Simulation summary

Q: What does DFT (r2SCAN) give for Ca3Ni6Sn2 (Im-3m)?
A: The volume is 17.4 Å³/atom.

Task: estimate the DFT (r2SCAN) result for KLiBiF6 (P-31c).
Answer: volume 16.8 Å³/atom

Q: What does r2SCAN+U give for a randomly mixed alloy of BaCoxMg1−xF4 (x = 0.75) (Cc, no. 9)?
A: The volume is 14.8 Å³/atom.

Q: What does DFT (r2SCAN) give for CoCr4FeS8 (F-43m, no. 216)?
A: The volume is 17.5 Å³/atom.

Task: estimate the r2SCAN+rVV10 result for Na2MgPaSe4 (P2/m).
Answer: volume 24.6 Å³/atom

In the lab, LaSb (Fm-3m) shows a volume of 34.17 Å³/atom (diffraction).
Task: estimate the revTPSS result for NaCl-type lanthanum monoantimonide.
Answer: volume 34.4 Å³/atom

Task: estimate the r2SCAN+U result for FeV4O12 (P1).
Answer: volume 13.9 Å³/atom

Task: estimate the DFT (r2SCAN) result for AsPt2Se3Y6 (C2/m, no. 12).
Answer: volume 24.6 Å³/atom

Task: estimate the r2SCAN+rVV10 result for P2Sr5 (C2/c, no. 15).
Answer: volume 35.1 Å³/atom

Q: What does DFT (r2SCAN) give for V6NiRu5 (Imm2)?
A: The volume is 13.2 Å³/atom.

As measured, Cd2O7Re2 (Fd-3m) has a volume of 12.13 Å³/atom (diffraction).
Q: What does optB86b-vdW give for Cd2O7Re2 (Fd-3m, no. 227)?
A: The volume is 12.4 Å³/atom.

Q: What does r2SCAN+rVV10 give for At2Br4Cs2Nb (I4/mmm, no. 139)?
A: The volume is 38.2 Å³/atom.